First-principles data

Calculations on MoTaTe4 (P-6m2) with LDA (VWN) yield a density of states within about 0.2 eV of the Fermi energy of 0.550 states/eV per atom.

Calculations on rock-salt HfN (Fm-3m) with r²SCAN yield a density of states within about 0.2 eV of the Fermi energy of 0.298 states/eV per atom and an average Fermi velocity of 11.13 10⁵ m/s.

Calculations on Hf2MoCN2 (P3m1) (biaxially strained by -1% in the (0001) plane) with PBE yield a density of states within about 0.2 eV of the Fermi energy of 0.324 states/eV per atom, an E_strain of 3.178 meV per atom and a mean in-plane normal stress in the tension-positive convention of -4.567 GPa.

With LDA, we obtain for Nb2MoN3 (P-6m2) (at 4 GPa) a density of states within about 0.2 eV of the Fermi energy of 0.363 states/eV per atom.

Calculations on CdSiSb2 (P3m1) with PBE yield a density of states within about 0.2 eV of the Fermi energy of 0.427 states/eV per atom and an average Fermi velocity of 4.135 10⁵ m/s.

Calculations on Zr2TiNbC2Si2 (Pmm2) (+1.6% biaxial (010) strain at constant perpendicular cell length) with PBE yield a density of states within about 0.2 eV of the Fermi energy of 0.547 states/eV per atom.

Calculations on HfZrNbN3 (Imm2) (biaxially strained by -0.8% in the (001) plane) with r²SCAN yield a density of states within about 0.2 eV of the Fermi energy of 0.302 states/eV per atom.

With LDA, we obtain for YAl2BN4 (P3m1) a density of states within about 0.2 eV of the Fermi energy of 0.159 states/eV per atom.

With PBEsol, we obtain for α-Ti (P63/mmc) a density of states within about 0.2 eV of the Fermi energy of 1.016 states/eV per atom.

Calculations on Mg3B5C (Amm2) (+1.2% biaxial strain in the (010) plane) with PBE yield a density of states within about 0.2 eV of the Fermi energy of 0.157 states/eV per atom, an E_strain of 2.933 meV per atom and a mean in-plane normal stress in the tension-positive convention of 4.547 GPa.

With rSCAN, we obtain for AgCuSnBi (P3m1) a density of states within about 0.2 eV of the Fermi energy of 0.362 states/eV per atom.

Calculations on NiCu2Al (P2/m) with LDA yield a density of states within about 0.2 eV of the Fermi energy of 0.430 states/eV per atom and an average Fermi velocity of 5.524 10⁵ m/s.

As measured, NiMnSb (F-43m) has an ordered moment of 3.85 μB (for Mn, XMCD sum rules). Calculations on half-Heusler NiMnSb (F-43m) with WC yield a density of states within about 0.2 eV of the Fermi energy of 0.243 states/eV per atom, an average Fermi velocity of 8.106 10⁵ m/s, an electron spin polarization in an energy window around E_F of 96.52 % and a largest on-site spin moment of 3.557 Bohr magnetons.

Calculations on TaVN2 (P-6m2) with PBE (remark: doubtful) yield a density of states within about 0.2 eV of the Fermi energy of 0.086 states/eV per atom.

In experiments on PtFe (chemically ordered), the ordered moment is 2.8 μB (for Fe, neutron diffraction). Calculations on PtFe (I41/amd) with r²SCAN yield a density of states within about 0.2 eV of the Fermi energy of 0.673 states/eV per atom, an average Fermi velocity of 3.700 10⁵ m/s, an electron spin polarization in an energy window around E_F of -59.83 % and a largest on-site spin moment of 3.172 Bohr magnetons.

With PBEsol, we obtain for hexagonal Pd2Ge (P-62m) a density of states within about 0.2 eV of the Fermi energy of 0.217 states/eV per atom.

With LAK, we obtain for CaGa2H2 (P-3m1) a density of states within about 0.2 eV of the Fermi energy of 0.043 states/eV per atom.

Calculations on CuGaSn (I4mm) with PBE yield a density of states within about 0.2 eV of the Fermi energy of 0.422 states/eV per atom and an average Fermi velocity of 10.72 10⁵ m/s.

Calculations on PdPtGeSi (Pmn21) with LDA (VWN) yield a density of states within about 0.2 eV of the Fermi energy of 0.247 states/eV per atom.

With PBE, we obtain for double perovskite Ba2LiOsO6 (biaxially strained by +1.5% in the (111) plane) a density of states within about 0.2 eV of the Fermi energy of 0.491 states/eV per atom, an electron spin polarization in an energy window around E_F of 39.54 %, a largest on-site spin moment of 0.369 Bohr magnetons, an E_strain of 3.031 meV per atom and a mean in-plane normal stress in the tension-positive convention of 2.551 GPa.

Calculations on W2RuPt (Pmm2) with LDA yield a density of states within about 0.2 eV of the Fermi energy of 0.780 states/eV per atom and an average Fermi velocity of 4.201 10⁵ m/s.

Calculations on Nb5C2N3 (R-3m) (biaxially strained by +3% in the (10-10) plane) with r²SCAN yield a density of states within about 0.2 eV of the Fermi energy of 0.388 states/eV per atom.

Calculations on PtNi3Si4 (Pm) (+1.5% biaxial (001) strain at constant perpendicular cell length) with LAK yield a density of states within about 0.2 eV of the Fermi energy of 0.251 states/eV per atom.

With r²SCAN, we obtain for 1T-TiSe2 (biaxially strained by -1% in the (0001) plane) a density of states within about 0.2 eV of the Fermi energy of 0.243 states/eV per atom and an average Fermi velocity of 3.595 10⁵ m/s.